Simulation summary

[MACE-MPA-0 (machine-learned potential)] CsCdI2Br in P4/mmm: volume = 42 Å³/atom
[HSE06@PBE] sodium lanthanum oxide (NaLaO2), film with its surfaces parallel to the (110) planes, approximately 8 Å thick: calculated band gap = 3.0 eV
[optB86b-vdW] hexagonal Hg3Li in P63/mmc, (0001) slab, 9.4 Å thick film (remark: doubtful: it includes the strain energy of another functional's geometry): surface energy = 0.5 J/m2
[DFT-PBE] monoclinic Ge3N8Si3 in Pm, O at the N position (O_N) (site 8 of 8), dopant: O, 6.25%: calculated widest gap near the Fermi level = 1.878 eV, calculated gap between filled and empty levels = 0.000 eV
[DFT-PBEsol] cubic CaGeHfO6Sr in F-43m (remark: doubtful): hole mass (harmonic mean over directions) = 1.135 m_e
[AM05] L10 GaMn, (110) slab, 7.7 Å thick film: net moment = 1.4 μB/atom
[DFT (LDA)] pyrite-type copper diselenide: lattice constant a = 5.988 Å, density = 6.853 g/cm³, mean distance to the nearest neighbour = 2.403 Å, shortest distance between two atoms = 2.352 Å; vs measured: a = 6.123 Å
[PET-MAD-S 1.6 (machine-learned potential)] monoclinic Hg3Se2Te2Zn in Pm: shear modulus (Hill average) = 15.01 GPa, Young's modulus (Hill average) = 40.36 GPa, Poisson's ratio (Hill average) = 0.344, longitudinal speed of sound in a polycrystal = 2.942 km/s, transverse speed of sound in a polycrystal = 1.433 km/s, elastic Debye temperature = 153.1 K
[WC] hexagonal molybdenum mononitride (MoN) in P63/mmc: density of states within about 0.4 eV of the Fermi level = 0.424 states/eV per atom
[DFT-PBEsol] trigonal Mg3Pb3S5Se in P3m1, In at the Pb position (In_Pb) (site 3 of 3), 1 in every 12 substituted: net spin moment of the cell = 0.998 μB, largest spin moment on one atom = 0.235 μB
[DFT-PBEsol] trigonal CNbTa in P3m1, neutral interstitial Ta (Ta_i), 27-atom host supercell: largest shift of a host atom = 2.088 Å
[hybrid DFT (HSE06)] rhombohedral Al4GaP5 in R3m, (11-20) slab, 7.8 Å thick film: calculated band gap = 2.1 eV
[DFT-PBEsol] monoclinic GeSi3Ti2 in C2, (100) slab, 6.3 Å thick film: density of states within about 0.2 eV of the Fermi level = 0.655 states/eV per atom
[HSEsol] trigonal AlAsInSb in P3m1, (11-20) slab, 10.8 Å thick film: calculated smallest direct gap = 1.521 eV
[DFT-PBE] tetragonal zirconium dioxide: energy of formation = -3.4 eV/atom; vs measured: ZrO2 (phase not stated): formation enthalpy -1080 kJ/mol (298 K)
[DFT-PBEsol] monoclinic Co2Fe2Mn in C2/m: energy of formation = 0.1 eV/atom
[WC] triclinic AsFe2S2Sb in P-1, (010) slab, 5.4 Å thick film (remark: doubtful: it includes the strain energy of another functional's geometry): surface energy = 1.2 J/m2
[DFT-PBE] hexagonal Co3GeSi2Ti3 in P-6: density of states within about 0.4 eV of the Fermi level = 0.769 states/eV per atom, spin polarisation near the Fermi level = 2.66 %, largest spin moment on one atom = 0.139 μB
[HSE06@PBE] gamma-tellurium dioxide, (001) slab, 8.8 Å thick film: ionization energy = 7.9 eV
[DFT-PBEsol] cobalt (Co), film with its surfaces parallel to the (0001) planes, thickness of about 8 Å, with substitution of the outermost Co by Cu: work function = 5.0 eV
[PBEsol0] monoclinic Al7N8Sc in Pm: calculated widest gap near the Fermi level = 5.812 eV, calculated gap between filled and empty levels = 5.812 eV
[HSE06@PBE] orthorhombic MoO6W in Pmc21, two-dimensional crystal, 1-layer-thick film (remark: doubtful): ionization energy = 9.9 eV
[revPBE+D3(BJ)] antifluorite sodium telluride, (110) slab, 7.8 Å thick film: electron affinity = 2.5 eV
[DFT-PBEsol] tetragonal AlBa3NbO7 in I4mm, neutral Li interstitial defect (Li_i), 24-atom host supercell: largest shift of a host atom = 0.806 Å